{"formula": "Bi4AsSe7", "sg": "P-3m1, trigonal", "xc": "rev-vdW-DF2", "net magnetic moment μ [Bohr magnetons per atom]": 0.00}
{"formula": "MgMn2", "sg": "P63/mmc, hexagonal", "xc": "DFT-r2SCAN", "net magnetic moment μ [Bohr magnetons per atom]": 0.00}
{"formula": "Bi3AsTe6", "sg": "R3m, rhombohedral", "xc": "HSE06+D3", "net magnetic moment μ [Bohr magnetons per atom]": 0.00}
{"formula": "pyrochlore Y2Mn2O7", "xc": "r2SCAN+U", "net magnetic moment μ [Bohr magnetons per atom]": 0.55, "measured": "saturation moment per atom 0.4818 μB (powder, 5 K, magnetization versus field)"}
{"formula": "Y4NiAg", "sg": "F-43m, cubic", "xc": "DFT-r2SCAN", "net magnetic moment μ [Bohr magnetons per atom]": 0.00}
{"formula": "half-Heusler NbRuSb", "sg": "F-43m", "xc": "DFT-HSE06", "net magnetic moment μ [Bohr magnetons per atom]": 0.00}
{"formula": "LiScVO4", "sg": "Imma", "xc": "DFT-r2SCAN", "net magnetic moment μ [Bohr magnetons per atom]": 0.00}
{"formula": "Y3In5O12", "sg": "Ia-3d, cubic", "xc": "DFT-r2SCAN", "net magnetic moment μ [Bohr magnetons per atom]": 0.00}
{"formula": "Ca2Pd3", "sg": "Immm, orthorhombic", "xc": "r2SCAN+rVV10", "net magnetic moment μ [Bohr magnetons per atom]": 0.00}
{"formula": "Mn2Ni", "sg": "Immm, orthorhombic", "xc": "DFT-r2SCAN", "net magnetic moment μ [Bohr magnetons per atom]": 0.00}
{"formula": "Heusler Cu2ZrIn", "xc": "DFT-PBEsol", "net magnetic moment μ [Bohr magnetons per atom]": 0.00}
{"formula": "Hg2Tl6Sb", "sg": "P-62m", "xc": "DFT-r2SCAN", "net magnetic moment μ [Bohr magnetons per atom]": 0.00}